At the r²SCAN+rVV10 level, Ti<sub>2</sub>VS<sub>6</sub> [P-1] shows a mean Bader charge (Ti) of 1.83 e, a mean Bader charge (V) of 1.60 e and a mean Bader charge (S) of -0.88 e. At the DFT (r2SCAN) level, WIr<sub>8</sub> [I4/mmm] (remark: metallic, and in good metals electrons carry most of the heat) shows a bulk over shear modulus of 1.61, a longitudinal sound speed of 5.54 km/s, a transverse sound speed of 3.23 km/s, a mean sound speed of 3.59 km/s, a Debye temperature of 439 K and a minimum lattice thermal conductivity of 1.1 W/(m K). At the DFT (r2SCAN) level, AlCrS<sub>3</sub> [Pnma] shows an electrons per atom (filled shells, Al 3p) of 1.6, an electrons per atom (filled shells, Cr 3d) of 4.7, a band centre from the valence band top (filled shells, Cr 3d) of -1.78 eV, an electrons per atom (filled shells, S 3p) of 4.7 and a band centre from the valence band top (filled shells, S 3p) of -2.51 eV. At the DFT (r2SCAN) level, ScZn<sub>2</sub>In [P4/mmm] shows a shear modulus of 47.0 GPa, a Young's modulus of 118 GPa, a Poisson ratio of 0.25, a density of 6.60 g/cm³, a hydrostatic bulk modulus of 79.5 GPa and a universal anisotropy index of 0.44. Experiment gives Ba3(PO4)2 (R-3m) a density of 5.25 g/cm³. According to DFT (r2SCAN), Ba<sub>3</sub>(PO<sub>4</sub>)<sub>2</sub> [P2<sub>1</sub>/c] has a shear modulus of 11.8 GPa, a Young's modulus of 31.2 GPa, a Poisson ratio of 0.32, a density of 3.82 g/cm³, a hydrostatic bulk modulus of 21.2 GPa and a universal anisotropy index of 5.6. Experiment gives GeS (Pnma) a refractive index of 3.48 (at 589 nm) and an electronic permittivity of 14.8 (along c). At the r²SCAN+rVV10 shifted to the HSE06 gap level, GeS [Cmcm] shows a refractive index at long wavelengths of 4.25, an electronic permittivity of 18.1, a refractive index at 589 nm of 6.44, a birefringence at long wavelengths of 1.426, a birefringence at 589 nm of 3.786 and an onset of direct absorption at 1 per μm of 1.52 eV. According to DFT (r2SCAN), Y<sub>3</sub>ZnIn<sub>3</sub> [C2/m] has a magnetisation of 0.043 T and a spin polarisation at Fermi level of 29 %. According to DFT (r2SCAN), La<sub>10</sub>Si<sub>17</sub> [Imm2] (remark: metallic, and in good metals electrons carry most of the heat) has a bulk over shear modulus of 1.48, a longitudinal sound speed of 5.47 km/s, a transverse sound speed of 3.26 km/s, a mean sound speed of 3.61 km/s, a Debye temperature of 376 K and a minimum lattice thermal conductivity of 0.82 W/(m K).